Simulation summary

1. V2SnPtS8 (P3m1): r2SCAN+rVV10 maximum local spin moment 1.268 μ_B
2. CaMn2P2 (P-3m1): hybrid DFT (HSE06) (remark: doubtful: it relaxed to a cell whose proportions differ from the given one's by over 8%) maximum local spin moment 4.516 μ_B
3. Mn3V2O8 (P-1), with the lattice vectors of Zn3V2O8: r2SCAN+rVV10 maximum local spin moment 4.135 μ_B [experimental value: unstrained Mn3V2O8 (Cmce): ordered moment = 4 μB (for Mn, 3.04 K, neutron powder diffraction)]
4. VFeF6 (R-3): DFT (r2SCAN) maximum local spin moment 4.099 μ_B
5. WCu5 (R32): vdW-DF-cx maximum local spin moment 0.000 μ_B
6. CoZrF6 (R-3): DFT (PBEsol) maximum local spin moment 2.649 μ_B
7. Pb2FeNbO6 (P4/mmm): PBEsol+U maximum local spin moment 4.343 μ_B [experimental value: PbFe0.5Nb0.5O3 (alloy, rhombohedral perovskite, R3): ordered moment = 0.8 μB (polycrystal, for Fe, 77 K, neutron diffraction)]
8. NaScMnCl6 (P312): revPBE0 maximum local spin moment 4.652 μ_B
9. YFeB2O6 (R-3): r2SCAN-L (remark: not the ground state) maximum local spin moment 4.066 μ_B
10. CuCl3 (C2/m), -3.6% [001] uniaxial strain, lateral dimensions fixed: PBEsol+D3(BJ) maximum local spin moment 0.002 μ_B
11. MgCo5 (P-62m), on the lattice of MgRh5: DFT (PBEsol) (remark: doubtful: a control may not isolate what it is meant to, or may not be quite as described) maximum local spin moment 1.815 μ_B
12. Fe2Ga2S5 (P-3m1): r2SCAN+rVV10 (remark: not the ground state) maximum local spin moment 3.566 μ_B